First-principles data

We ran PBEsol on the point defect Va_Sn^{0} in Sn2PbSSe2 (space group I4/mmm) (30-atom cell, chemical potentials of the pure elements) and found that its energy of formation is 0.9 eV. We ran r2SCAN+SOC on the (110) face of Pt10GeSi4 (space group C2/m) (t_film = 10.7 Å) and found that its theoretical energy band gap is 0.0 eV. We ran PBEsol on GaAlMgO4 (space group Imma) and found that its bulk modulus B is 184 GPa. We ran MACE-MPA-0 (machine-learned potential) on Cu2Au4Ag4Mn (space group Cm) and found that its bulk modulus B is 107 GPa. When Sc3Cu (space group Pnma) is calculated with MACE-MPA-0 (machine-learned potential), the cell volume per atom is 21 Å^3/atom. We ran r²SCAN on the point defect Zn_Ge (9-fold site) in Pd6BaGe4 (space group P-6m2) (site fraction 1/12) and found that its cell parameter a is 7.288 Å, its c-axis lattice parameter is 4.129 Å, its mean distance between the dopant and its 9 nearest neighbours is 2.626 Å and its relative change in volume per atom is -0.296 %. When Cr2InSc3O12 (space group Amm2) is calculated with GW (G0W0 from r2SCAN), the theoretical energy band gap is 3.8 eV. When the point defect Cl_S (site 3 of 5) in Hf3S5Te (space group P3m1) (site fraction 1/20) is calculated with GAM, the near-Fermi-level density of states (DOS, window half-width ≈ 0.4 eV) is 0.287 states/eV per atom. When CsRbLi2SiO4 (space group P-1) is calculated with MS-PBEl (remark: doubtful: it includes the strain energy of another functional's geometry), the alloy formation enthalpy from the P-1 parent compounds Rb2Li2SiO4 and Cs2Li2SiO4 is -1.005 meV atom⁻¹. We ran rMS-RPBEl on Ta2Zr3C5 (space group C2/m) and found that its near-Fermi-level density of states (DOS, window half-width ≈ 0.4 eV) is 0.254 states/eV per atom. When the point defect Te_As in HgMgSi2As4 (space group I-4) (site fraction 1/20) is calculated with HSE06, the theoretical width of the largest electronic gap close to EF is 1.341 eV and the theoretical gap between the highest occupied and lowest unoccupied levels is 0.000 eV. When the point defect P_Sb in stephanite (Ag5SbS4) (site fraction 1/4) is calculated with r2SCAN+D3(BJ), the theoretical width of the largest electronic gap close to EF is 1.036 eV and the theoretical gap between the highest occupied and lowest unoccupied levels is 1.036 eV. As measured, undoped Ag5SbS4 (stephanite, Cmc21) has a band gap of 1.62 eV (powder, diffuse reflectance spectroscopy). When vanadium substituting for Sc in thortveitite (scandium pyrosilicate) (space group C2/m) (site fraction 1/8) is calculated with PBEsol, the total magnetic moment per cell is 2 Bohr magnetons and the largest local magnetic moment (spin contribution) is 1.628 Bohr magnetons. When MnAg2SbSe4 (space group Pmn2_1) is calculated with MGGAC, the near-Fermi-level density of states (DOS, window half-width ≈ 0.4 eV) is 0.264 states/eV per atom, the spin polarization around the Fermi energy is 66.51 % and the largest local magnetic moment (spin contribution) is 4.117 Bohr magnetons. When K2TeSe3 (space group P21/c) is calculated with HSE06, the cell volume per atom is 38 Å^3/atom. We ran r2SCAN+D3(BJ)-ATM on LaBa3O4 (space group C2/m) and found that its enthalpy of formation is -2.9 eV atom⁻¹. When the point defect Hf_i^{0} in GaHf3C (space group Cmcm) (30-atom cell, chemical potentials of the pure elements) is calculated with HSE06 (remark: doubtful: it includes the strain energy of another functional's geometry), the energy of formation is 6.2 eV. We ran vdW-DF-cx on a (001) film of Rh2Ni3 (about 13 Å thick ({110} on the underlying cubic axes), with Co for the outermost Ni) and found that its work function Φ is 4.1 eV. We ran revPBE0 on P substituting for Se (site 6 of 6) in InGa3TeSe3 (space group P1) (1 in 12) (remark: doubtful) and found that its theoretical width of the largest electronic gap close to EF is 0.312 eV, its theoretical gap between the highest occupied and lowest unoccupied levels is 0.000 eV, its total magnetic moment per cell is 0.500 Bohr magnetons and its largest local magnetic moment (spin contribution) is 0.161 Bohr magnetons. We ran HSE06 on the point defect Bi_Ru in RuCaSr2O6 (space group P2_1/c) (site fraction 1/4) and found that its near-Fermi-level density of states (DOS, window half-width ≈ 0.4 eV) is 0.104 states/eV per atom, its spin polarization around the Fermi energy is 93.39 %, its total magnetic moment per cell is 5 Bohr magnetons and its largest local magnetic moment (spin contribution) is 1.152 Bohr magnetons. When the (110) face of ZnLiKO2 (space group C2/m) (t_film = 9.4 Å) is calculated with HSE06, the surface energy per unit area is 0.9 J/m2. When the (100) surface of Pt3Ni (space group I4/mmm) (7.7 Å film) is calculated with HSE06 (remark: doubtful: the cells may be in different spin or electronic states, so their differences needn't come from the stated change), the near-Fermi-level density of states (DOS, window half-width ≈ 0.2 eV) is 0.448 states/eV per atom, the spin polarization around the Fermi energy is -31.20 % and the largest local magnetic moment (spin contribution) is 1.474 Bohr magnetons. When the point defect Sb_Ti in pseudobrookite magnesium dititanate (site fraction 1/12) is calculated with PET-OMat-S+D3(BJ) (machine-learned potential), the substitution energy E_sub is 5.4 eV. We ran PBEsol on the point defect Va_Pt^{0} in PtCoF6 (space group P-31c) (48 atoms/cell) and found that its theoretical width of the largest electronic gap close to EF is 0.245 eV and its theoretical gap between the highest occupied and lowest unoccupied levels is 0.067 eV.